Simulation summary

crystal  space group  case  measured  theory  computed band gap [eV]
trigonal Ac₂S₂Te  P3̄m1  (112̄0) surface plane, 4.8 Å film  -  HISS  3.1
Rb2MgHF3  Immm  -  -  MS0  5.5
rhombohedral BiYO₃  R3c  -  BiYO3 (defective fluorite-type cubic, Fm-3m): smallest direct gap 3.6 eV (film, spectroscopic ellipsometry and optical transmission)  WC  3.1
rhombohedral Nb₂Ti₂C₃N  R3̄m  (112̄0) surface plane, 7.7 Å film  -  HSE06  0.0